formula; space group; case; experiment; method; result
cubic KBH4; F-43m; +2% axial strain in the [110] direction; -; GW (G₀W₀@PBE); computed lowest direct bandgap 9.544 eV
cubic double perovskite ScBa2TaO6; -; P4/mmm ordering, 100% unlike pairs; -; MACE-MPA-0 (machine-learned potential); total energy with respect to the Pmm2-ordered phase -62.09 meV/atom
chalcopyrite CuGaSe2; I-42d; at 3 GPa; CuGaSe2 (I-42d) at ambient pressure: volume = 21.76 Å³/atom (293 K, diffraction); PBEsol+U; mean atomic volume 21 Å^3/atom
Pd; Fm-3m; -; bulk modulus = 190 GPa (298 K); DFT-PBE; compression modulus 173 GPa